Computed values

At the vdW-DF2 level, HgK2Se4Si in I-42m, tetragonal (-2.4% uniaxial strain along [001]) shows an atomic volume of 29.8 Å³/atom.
At the GFN1-xTB (tight binding) level, C4Si3Ta in P3m1, trigonal shows an atomic volume of 11.9 Å³/atom.
At the r2SCAN level, IrGaGe in F-43m shows an atomic volume of 17.1 Å³/atom.
At the PBEsol level, the cadmium mercury zinc sulfide Cd3Hg2Zn3S8 in P3m1, trigonal shows an atomic volume of 22.7 Å³/atom.
According to MACE-MPA-0 (machine-learned potential), intermetallic BaMg2Cu2 in I4/mmm, tetragonal has an atomic volume of 23.9 Å³/atom.
According to r2SCAN, MnAl (manganese aluminum) in Pm-3m, cubic has an atomic volume of 13.9 Å³/atom.
According to MS-PBEl, the potassium gold chloride K2AuCl4 in P4/mmm, tetragonal has an atomic volume of 32.9 Å³/atom.
At the PBEsol level, the gallium aluminum nitride GaAl7N8 in Cmmm, orthorhombic (-1% biaxial strain in the (001) plane) shows an atomic volume of 8.3 Å³/atom.
At the r²SCANh level, Mg3BN3 (magnesium boronitride) in P4/mmm, tetragonal (at 8 GPa) shows an atomic volume of 10.0 Å³/atom. Experiment gives Mg3BN3 (P63/mmc) at ambient pressure a volume of 12.46 Å³/atom (diffraction).
According to r2SCAN, GeSi2Sn in Fmm2, orthorhombic has an atomic volume of 25.4 Å³/atom.
According to LDA, Hg4S3Se3Zn2 in P3m1, trigonal (-2.25% biaxial strain in the (0001) plane) has an atomic volume of 23.9 Å³/atom.
According to PET-MAD-S 1.6 (machine-learned potential), intermetallic IrCuAl6 in P4/mmm, tetragonal has an atomic volume of 14.2 Å³/atom.
According to r2SCAN, intermetallic YPt2Pd in P4/mmm, tetragonal has an atomic volume of 17.2 Å³/atom.
According to PET-OMAD-S (machine-learned potential), intermetallic Ti2TaW5 in C2/m, monoclinic has an atomic volume of 15.8 Å³/atom.
At the r²SCAN+rVV10 level, CaFeOS in P21, monoclinic shows an atomic volume of 17.3 Å³/atom. Measurements on CaFeOS (P63mc) find a volume of 17.29 Å³/atom (293 K, diffraction).
At the PET-OMat-S (machine-learned potential) level, CuN2P in I-42d, tetragonal (+1.5% uniaxial strain along [110]) shows an atomic volume of 9.8 Å³/atom.